First-principles data

Ru-Pt-Ni compound Ru2PtNi (Cmmm, orthorhombic) by PET-OMat-S (machine-learned potential) -> volume 13.6 Å³/atom
sodium lithium iron fluoride NaLiFe2F6 (Amm2, orthorhombic), -0.5% [100] uniaxial strain by SevenNet-l3i5 (machine-learned potential) (remark: doubtful: it relaxed to a cell whose proportions differ from the given one's by over 8%) -> volume 11.9 Å³/atom
potassium calcium iodide KCaI3 (Pm-3m, cubic) by DFT-r2SCAN -> volume 46.5 Å³/atom
Mn3Co3Ge2 (Amm2) by r2SCAN+rVV10 (remark: doubtful) -> volume 12.8 Å³/atom
zirconium hafnium niobium nitride ZrHfNbN3 (Imm2, orthorhombic) by MACE-MPA-0 (machine-learned potential) -> volume 11.7 Å³/atom
InSb-I, +1.2% [111] uniaxial strain by PET-MAD-S 1.6 (machine-learned potential) -> volume 35.2 Å³/atom; vs observed: unstrained InSb (F-43m): volume = 33.85 Å³/atom (diffraction)
Ga2S2Te (I4_1md, tetragonal) by DFT-PBEsol -> volume 25.1 Å³/atom
GeSn2C3 (P3m1) by rev-vdW-DF2 -> volume 15.3 Å³/atom
lutetium yttrium nitride LuY2N3 (Immm, orthorhombic) by DFT-PBE -> volume 14.4 Å³/atom
gallium aluminum arsenide Ga2AlAs3 (P3m1, trigonal), ε_biax = +2.4% in the (0001) plane by DFT-PBEsol -> volume 23.8 Å³/atom
SnPtS2Se2 (P3m1, trigonal), +1.2% [1-100] uniaxial strain by r2SCAN+D3(BJ) -> volume 22.7 Å³/atom
tin tungsten oxide SnWO5 (I4mm, tetragonal), at 6 gigapascals by DFT-PBE -> volume 18.1 Å³/atom
chromium molybdenum carbide CrMoC2 (P4/mmm, tetragonal) by revPBE -> volume 9.8 Å³/atom
Cr3Si-type V3Ge by DFT-PBE -> volume 13.5 Å³/atom; vs observed: volume = 13.61 Å³/atom (diffraction)
rock-salt RbCl by DFT-r2SCAN -> volume 36.1 Å³/atom; vs observed: volume = 35.60 Å³/atom (diffraction)
GeSi4 (R3m, rhombohedral), -1.5% [11-20] uniaxial strain by DFT-PBEsol -> volume 20.3 Å³/atom
lutetium niobium oxide LuNbO4 (Cmmm, orthorhombic) by DFT-r2SCAN -> volume 12.8 Å³/atom
niobium titanium nitride NbTiN2 (P4/mmm, tetragonal) by MACE-MPA-0 (machine-learned potential) -> volume 10.3 Å³/atom
Li-La-Bi compound LiLaBi2 (P4/nmm, tetragonal) by DFT-PBE -> volume 28.7 Å³/atom
bismuth oxide Bi2O3 (P-3m1, trigonal), at 4.5 gigapascals by PBE+D4 -> volume 15.1 Å³/atom; vs observed: Bi2O3 (P-421c) at ambient pressure: volume = 16.91 Å³/atom (diffraction)
tungsten titanium rhenium sulfide W2TiReS8 (P3m1, trigonal) by PBE+D3(BJ) -> volume 17.5 Å³/atom
tetragonal SrCuO2 by DFT-PBE -> volume 13.6 Å³/atom
δ′-Ti2N by DFT-PBEsol -> volume 12.3 Å³/atom; vs observed: volume = 12.58 Å³/atom (diffraction)
tantalum lead selenide TaPbSe2 (P-6m2, hexagonal), at 4 gigapascals by DFT-PBEsol -> volume 22.5 Å³/atom; vs observed: TaPbSe2 (P-6m2) at ambient pressure: volume = 23.96 Å³/atom (diffraction)